Computed values

PBE0 gives monoclinic BaLaAgSe3 in P2_1/m a photon energy at which the absorption coefficient reaches 10 μm⁻¹ of 3.877 eV, a R at 589 nm of 17.54 %, a real part of the complex refractive index at 589 nm of 2.441, an extinction coefficient κ (λ = 589 nm) of 0.000, a real part of the complex refractive index at 193 nm of 2.413 and an extinction coefficient κ (λ = 193 nm) of 1.398.

DFT-HSE06 predicts that NiCu4Al2 in R-3m (+1.6% uniaxial strain along [11-20]) has a D(E) averaged from about 0.2 eV below to about 0.2 eV above EF of 0.254 states/eV per atom.

DFT-r2SCAN predicts that Zr2CrAg in P4/mmm (+2% biaxial strain in the (001) plane) has a D(E) averaged from about 0.2 eV below to about 0.2 eV above EF of 0.935 states/eV per atom, a mean carrier speed at the Fermi energy of 3.247 10⁵ m/s and an average in-plane stress (σxx + σyy)/2 (tensile > 0) of 1.779 GPa.

DFT-r2SCAN gives rhombohedral PtCo in R-3m (in the PtRu lattice) a mean nearest-neighbor separation of 2.729 angstrom and an average distance from the Co site to its 12 nearest neighbors of 2.732 angstrom.

DFT-PBEsol gives orthorhombic V4O9 in Pnma a net magnetic moment μ of 0.14 μ_B/atom.

N12-SX gives monoclinic ordered MoS0.5Te0.75Se0.75 in Pm a calculated minimum direct energy gap of 1.515 eV.

r²SCAN+rVV10 gives tetragonal Ta8Co in I4/mmm a D(E) averaged from about 0.2 eV below to about 0.2 eV above EF of 0.854 states/eV per atom.

r²SCAN+D3(BJ) gives triclinic C2H6N10S2 in P-1 an atomic volume of 10.4 Å³ per atom.

SevenNet-l3i5 (machine-learned potential) gives orthorhombic W5Ni in Cmmm (remark: without LO-TO splitting) a highest Γ-point phonon frequency of 194 cm-1.

DFT-HSE06 gives monoclinic Y3AsOS2 in C2/m (in the La3AsOS2 lattice) a calculated minimum direct energy gap of 0.980 eV.

DFT (LDA) gives Zr4S6SeTe in P3m1 a D(E) averaged from about 0.4 eV below to about 0.4 eV above EF of 0.236 states/eV per atom.

r²SCAN+D3(BJ) gives C4H5N2O3P in P21/c (at 1 GPa) an atomic volume of 9.5 Å³ per atom. Experimentally, C4H5N2O3P (P21/c) at ambient pressure has a volume of 10.90 Å³/atom (293 K, diffraction).

rVV10 gives triclinic C6H10Cl4N4Sn in P-1 (under 1.5 GPa pressure) an atomic volume of 12.3 Å³ per atom.

PBEsol0 predicts that trigonal Ba3SSe2 in P-3m1 ((11-20) plane strained biaxially by +1%) has a calculated minimum direct energy gap of 3.660 eV.

DFT-PBEsol gives tetragonal Fe5GaIn2 in P4/mmm (under 5 GPa pressure) an atomic volume of 13.1 Å³ per atom.

r²SCAN+rVV10 gives trigonal InSc2AlO5 in P3m1 a crystallographic density Dx of 4.430 g/cm3, a mean nearest-neighbor separation of 2.063 angstrom, a unit-cell edge length a of 3.106 angstrom, a c of 13.98 angstrom and an average distance from the In site to its 3 nearest neighbors of 2.433 angstrom.